formula, space group, system, lab value, method, remark, highest-frequency Γ mode without LO–TO splitting [cm⁻¹]
HfSe3, P21/m, "-1.5% biaxial strain in the (001) plane, other dimensions held", "unstrained HfSe3 (P21/m): highest zone-centre phonon 296 cm⁻¹ (298 K, Ag mode, Raman)", r2SCAN+D3(BJ), without LO-TO splitting, 288
ε-Ag3Sn, Pmmn, under uniaxial strain of -0.75% in the [010] direction, -, DFT-PBEsol, without LO-TO splitting, 162
potassium gallium bromide K4GaBr5, I4, -, -, DFT-r2SCAN, without LO-TO splitting, 129
hafnium molybdenum nitride Hf2MoN, Immm, -, -, SevenNet-l3i5 (machine-learned potential), without LO-TO splitting, 574
MgHg4STe4, I-4m2, (001) in-plane biaxial strain of -1.5%, -, DFT-PBEsol, without LO-TO splitting, 274
gallium nitride GaN, R3m, (0001) in-plane biaxial strain of -1.6%, unstrained GaN (F-43m): highest zone-centre phonon 552 cm⁻¹, DFT-PBEsol, without LO-TO splitting, 718
titanium aluminum carbide Ti6Al2C, Fm-3m, -, -, MACE-MPA-0 (machine-learned potential), without LO-TO splitting, 544
Ag2CdSnTe3Se, Cm, -, -, PET-MAD-S 1.6 (machine-learned potential), without LO-TO splitting, 199
ZnPt2In intermetallic, Pmm2, (010) in-plane biaxial strain of +1%, -, DFT-PBEsol, without LO-TO splitting, 197
cesium iodide CsI2, C2/m, (100) in-plane biaxial strain of -1%, -, DFT-r2SCAN, without LO-TO splitting, 156
Mo2Co3Cu intermetallic, R-3m, -, -, SevenNet-l3i5 (machine-learned potential), without LO-TO splitting, 421
NbWSSe3, P3m1, -1.6% biaxial strain in the (0001) plane, -, GFN1-xTB (tight binding), doubtful: it relaxed to a cell whose proportions differ from the given one's by over 8%; without LO-TO splitting, 342